Simulation summary

compound	space group	system	method	remark	result	experiment
Li<sub>5</sub>Mn<sub>3</sub>Si<sub>2</sub>O<sub>10</sub>	P1	-	PBE+U	-	magnetization M 0.2 μB per atom	-
CuAu-ordered GaAlN2	P-4m2	-3% uniaxial strain along [001]	DFT (r2SCAN)	-	computed minimum vertical band gap 3.468 eV	-
Sb<sub>2</sub>Ge<sub>3</sub>O<sub>9</sub>	-	sheet	DFT (PBEsol)	-	valence band maximum below the vacuum level 6.4 eV	-
scheelite LaNbO<sub>4</sub>	-	+3% shear deformation between [110] and [001]	DFT (PBE)	doubtful	direction-averaged hole mass m<sub>h</sub> (harmonic mean) 2.256 m_e	-
GaAlAsSb	P3m1	-1.5% (0001) biaxial strain, out-of-plane dimension fixed	DFT (PBE)	-	average nearest-neighbor distance 2.528 Å; distance from antimony to the closest atom in its first coordination shell 2.614 Å; longest Sb bond length in the first coordination shell 2.673 Å	-
AgGaSTe	R3m	-	PET-MAD-S 1.6+D3(BJ) (machine-learned potential)	-	volume per atom 26 Å^3/atom	-
Ba<sub>2</sub>ScNbO<sub>6</sub>	P4/mmm	-	DFT (PBEsol)	-	unit-cell edge length a 4.093 Å; cell parameter along the c axis 8.258 Å; calculated density 6.103 g/cm3; average nearest-neighbor distance 2.164 Å; distance from barium to the closest atom in its first coordination shell 2.795 Å; longest Ba bond length in the first coordination shell 3.024 Å	-
AlBN<sub>2</sub>	Pmm2	at 3 GPa	PBE0	doubtful: the step to a band edge, which was taken from another method's bands, may not hold here	computed minimum vertical band gap 5.046 eV	-
Cs<sub>4</sub>ZnCl<sub>6</sub>	Im-3m	-	DFT (PBE)	-	ΔE<sub>f</sub> -1.7 eV per atom	-
Be<sub>2</sub>Mn	P6<sub>3</sub>/mmc	(0001) biaxial strain, ε = +0.8%	TPSS	-	electronic density of states near the Fermi level (within about 0.4 eV) 0.662 states/eV per atom	-
Mg3Cu5	C222	+2% uniaxial strain along [001]	SCAN	-	computed electronic band gap 0.0 eV	-
ZrSSe	-	sheet	HSE06@PBE	-	computed electronic band gap 1.4 eV	-
CuNiF<sub>4</sub>	Cmmm	-3% uniaxial deformation along [100]	WC	-	computed electronic band gap 0.0 eV	-
Nb3Ag	P2/m	-	DFT (r2SCAN)	-	electronic density of states near the Fermi level (within about 0.2 eV) 0.751 states/eV per atom; ⟨v<sub>F</sub>⟩ 4.226 10⁵ m/s	-
W2MoO9	Cmmm	at 2.5 GPa	DFT (PBE)	doubtful: the gap is so narrow that the bands may be inverted	electron effective mass m* 0.24 m_e	-
KSn<sub>4</sub>P<sub>3</sub>O<sub>12</sub>	R3c	-	revTPSS	-	computed electronic band gap 4.0 eV	-
PtCaO<sub>2</sub>	R-3m	-	DFT (PBEsol)	-	volume per atom 15 Å^3/atom	-
PdSeS	P2<sub>1</sub>/c	+1% uniaxial deformation along [001], cell otherwise fixed	r2SCAN+rVV10	-	lowest zone-center optical phonon frequency (negative if imaginary) 23.80 cm^-1	-
CoNiSi<sub>4</sub>	C2/m	+1.5% (001) biaxial strain, out-of-plane dimension fixed	DFT (PBEsol)	-	electronic density of states near the Fermi level (within about 0.4 eV) 0.198 states/eV per atom; mean biaxial stress (tension positive) 5.769 GPa	-
Ga3Al2As4Sb	R3m	+1.6% biaxial strain in the (0001) plane	GFN1-xTB (tight binding)	-	strain energy 4.352 meV atom⁻¹; mean biaxial stress (tension positive) 1.778 GPa	-
4H-SiC	-	initialized in the P63mc phase	DFT (PBE)	-	ΔE<sub>f</sub> -0.3 eV per atom	formation enthalpy = -66.6 kJ/mol (4H)
Mo3ReS5Se3	P3m1, no. 156	-	r2SCAN+D3(BJ)-ATM	-	volume per atom 19 Å^3/atom	-
Pb<sub>2</sub>Si<sub>3</sub>Ge<sub>5</sub>	R3m	-	PET-MAD-S 1.6 (machine-learned potential)	-	Hill-averaged shear modulus G<sub>H</sub> 29.52 GPa; aggregate Young's modulus Y (VRH) 75.92 GPa; c<sub>11</sub> 101.3 GPa; c<sub>12</sub> 35.50 GPa; c<sub>13</sub> 36.43 GPa; c<sub>33</sub> 112.7 GPa	-
Y<sub>2</sub>CoAgBi<sub>2</sub>	R3m	(0001) biaxial strain, ε = -1%	DFT (PBEsol)	-	volume per atom 23 Å^3/atom	-
GaB<sub>2</sub>N<sub>2</sub>P	Amm2	-	r2SCAN+rVV10	-	electron effective mass m* 0.39 m_e	-
Ti2TaNbO8	C2/m	-	DFT (PBE)	-	calculated density 6.035 g/cm3; average nearest-neighbor distance 2.011 Å; unit-cell edge length a 9.534 Å; cell length b 6.028 Å; cell parameter along the c axis 4.766 Å; conventional unit cell angle β 91.14 deg	-
TiPt	R-3m	-	PET-OMAD-S (machine-learned potential)	-	total energy with respect to the CsCl structure type 149.5 meV atom⁻¹	-
SiO2	P6222	+2.4% biaxial strain in the (0001) plane	PET-OMAD-S (machine-learned potential)	-	volume per atom 14 Å^3/atom	unstrained SiO2 (P6222): volume = 13.23 Å³/atom (diffraction)
BiScO3	R3c	-	hybrid DFT (HSE06)	-	computed electronic band gap 4.2 eV	-
ScGaO<sub>3</sub>	P6<sub>3</sub>/mmc	(11-20) biaxial strain, ε = +2.4%	GW (G0W0@PBE)	-	computed electronic band gap 4.4 eV	-
TaPbSe<sub>2</sub>	P-6m2	-3% uniaxial deformation along [11-20]	SevenNet-l3i5 (machine-learned potential)	-	volume per atom 24 Å^3/atom	unstrained TaPbSe2 (P-6m2): volume = 23.96 Å³/atom (diffraction)
WC-type MoN	P-6m2	-	PBE+D3(BJ)	-	ΔE<sub>f</sub> -0.4 eV per atom	MoN (phase not stated): formation enthalpy = -70 kJ/mol